Benchmark for AlSb2Te2BrCl4 (C2/c)

### Volume
| source | value | notes |
|---|---|---|
| r2SCAN+rVV10 | 28.9 Å³/atom | calculated |
| expt. | 28.50 Å³/atom | 100 K, diffraction |